Task: estimate the DFT-PBEsol result for RhPdAs [P-62m].
Answer: formation energy -0.48 eV/atom

Q: What does PET-OMat-S (machine-learned potential) give for Sr2CaMgCu4Sb4 [No. 12]?
A: The G_VRH is 24.27 GPa, the modulus of elasticity (Hill average) is 62.01 GPa, the ν_H is 0.278, the aggregate compressional wave velocity V_P is 3.717 km s⁻¹, the transverse sound velocity v_t of the polycrystalline aggregate is 2.062 km s⁻¹ and the elastic-constant Debye temperature T_D is 237.8 K.

Task: estimate the DFT (LDA) result for Ru2NiSn [No. 123].
Answer: formation energy 0.12 eV/atom

Task: estimate the DFT-PBEsol result for wolframite-type nickel molybdate.
Answer: largest local spin magnetic moment μ_spin 1.454 μB and median photon energy of the optical transitions 2.716 eV
In experiments on NiMoO4 (C2/m), the ordered moment is 1.62 μB (for Ni, 1.5 K, neutron powder diffraction).

Q: What does DFT-PBEsol give for ordered Sr0.5Ca0.5CrO4 [No. 119]?
A: The K_0 is 70 GPa.

Q: What does DFT-HSE06 give for L21 TiCo2Ga (remark: doubtful)?
A: The near-Fermi-level density of states (DOS, window half-width ≈ 0.2 eV) is 0.358 states/eV per atom, the spin polarization near the Fermi level is 7.30 % and the largest local spin magnetic moment μ_spin is 1.159 μB.

Q: What does DFT-r2SCAN give for Sc2MnNi3 [No. 65] (+0.8% uniaxial strain along [001])?
A: The net spin moment is 0.74 μ_B/atom.

Q: What does AM05 give for Mg2MoN3 [No. 15]?
A: The near-Fermi-level density of states (DOS, window half-width ≈ 0.4 eV) is 0.178 states/eV per atom.